C4H12NBr (P4/nmm): calculated and measured properties

Volume. Calculations give 8.52 Å³/atom with r²SCAN+rVV10. Measurements give 8.89 Å³/atom (150 K, diffraction).